First-principles data

[PET-OMat-S+D3(BJ) (machine-learned potential)] NaScTe2 (I4/mcm): formation energy from the elements = -1.0 eV/atom
[DFT (LDA)] NaAuTe (P4/nmm): bulk modulus B = 41 GPa
[GFN1-xTB (tight binding)] TiV2MoN4 (P-3m1), P-3m1 chemical order, 18% hetero-pairs: total energy with respect to the P3m1 configuration with 9% unlike-atom pairs = 75.52 meV atom⁻¹
[DFT-PBE] Al2AsBi (P3m1): mass per unit volume = 4.996 g/cm3, average nearest-neighbor distance ⟨d_NN⟩ = 2.568 Å, unit-cell parameter a = 4.282 Å, c lattice constant = 7.074 Å, average of the 4 shortest interatomic distances from the Bi site = 2.716 Å
[DFT-PBEsol] In6Se7 (P21/m), -2.25% biaxial strain in the (100) plane, other dimensions held: average nearest-neighbor distance ⟨d_NN⟩ = 2.705 Å, distance from selenium to the closest atom in its first coordination shell = 2.647 Å, longest Se–neighbour distance in the first coordination sphere = 3.042 Å
[RPBE] Ca2LaTaO6 (I4/m) (remark: doubtful: it includes the strain energy of another functional's geometry): formation energy from the elements = -3.0 eV/atom
[DFT-PBEsol] ordered KCd0.5Hg0.5Cl3 (P4/mmm), under 3 GPa pressure: relative change in volume ΔV/V_0 = -6.929 %
[MACE-MPA-0 (machine-learned potential)] TiWNbCo9 (P4mm): average volume per atom = 12 Å³ per atom
[HSE06@PBE] SnS, sheet, +1.5% biaxial strain in its plane: theoretical band-gap energy = 1.9 eV
[DFT (r2SCAN)] Ba2Mn2CuO5 (Cmmm): highest spin moment of any atom = 4.030 μ_B
[GFN1-xTB (tight binding)] Ga2Al3P2As3 (Cm), +3.6% biaxial strain in the (001) plane: E(ε) − E(0) = 16.21 meV atom⁻¹, avg. in-plane stress (+ = tension) = 3.103 GPa
[PBE+rVV10L] zinc phosphide (Zn3P2) (Pn-3m): electronic density of states near the Fermi level (within about 0.2 eV) = 0.129 states/eV per atom
[DFT-PBE] Pb3Si2C3 (P3m1): electronic density of states near the Fermi level (within about 0.2 eV) = 0.332 states/eV per atom
[MACE-MPA-0 (machine-learned potential)] gallium antimonide (GaSb), ε = +3% along [111], all other strain components zero: E(ε) − E(0) = 7.813 meV atom⁻¹, uniaxial stress (tension positive) = 2.740 GPa
[DFT-PBE] Cu3VSe2S2 (Cmm2): average volume per atom = 21 Å³ per atom
[r2SCAN+D3(BJ)-ATM] ordered ZnS0.375Se0.375Te0.25 (P3m1): m_e* = 0.16 m₀
[DFT-PBEsol] La2NiZnAs4 (P-4m2), under 4 GPa pressure: theoretical band-gap energy = 0.0 eV
[DFT-PBEsol] Hf2CdP2 (P4mm), under 10 GPa pressure: average volume per atom = 21 Å³ per atom
[DFT (r2SCAN)] lanthanum niobate (LaNbO4) (P2_1), cell parameters taken from YNbO4 (remark: doubtful): hole conductivity effective mass (directional harmonic mean) = 2.339 m₀
[DFT (LDA)] PtCoSi2 (P21/m), on the lattice of PtPdSi2: electronic density of states near the Fermi level (within about 0.2 eV) = 0.360 states/eV per atom
[MACE-MPA-0 (machine-learned potential)] Li2MnV3O8 (R3m): bulk modulus B = 127 GPa
[DFT-PBEsol] LaScB2O6 (R-3), -0.75% strain applied along the [11-20] axis: average volume per atom = 12 Å³ per atom
[PET-OMat-S (machine-learned potential)] InGaAlAs3 (Pmm2): Debye temperature from elastic constants = 294.2 K
[DFT-PBEsol] CaNi2O4 (I4_1/a), ε_biax = +2.4% in the (001) plane: average volume per atom = 11 Å³ per atom
[DFT-PBE] Cu4Zn4AsP3 (P-43m), +3% biaxial strain in the (001) plane, other dimensions held (remark: doubtful): E(ε) − E(0) = 14.26 meV atom⁻¹
[DFT-PBE] rock-salt ScS (Fm-3m): average volume per atom = 18 Å³ per atom [experiment: volume 17.23 Å³/atom (diffraction)]
[WC+SOC] CoTi (Pm-3m), cell parameters taken from CoFe: avg. Fermi velocity v_F = 3.539 10⁵ m/s
[DFT-PBEsol] ordered LiCd0.5Zn0.5F3 (R3), ε_biax = -1% in the (11-20) plane: average volume per atom = 11 Å³ per atom
[HSE06@PBE] PbFCl-type BaFI, ε = +1.6% along [100], all other strain components zero: theoretical band-gap energy = 4.9 eV
[DFT-PBEsol] Eu2MgO3 (Immm), ε_biax = -2.4% in the (010) plane: electronic density of states near the Fermi level (within about 0.2 eV) = 0.550 states/eV per atom, spin polarisation in the vicinity of the Fermi level = 88.62 %, highest spin moment of any atom = 6.588 μ_B, E(ε) − E(0) = 15.05 meV atom⁻¹, avg. in-plane stress (+ = tension) = -7.700 GPa
[HSE06@PBE] InAl2N3 (Cc), ε_biax = -2.25% in the (001) plane, all other strains zero: theoretical lowest direct band-gap energy E_dir = 3.569 eV
[rSCAN] VSn3S8, atomically thin sheet (remark: doubtful: a missing or small moment may come from starting with too little spin, or none): work function φ = 6.2 eV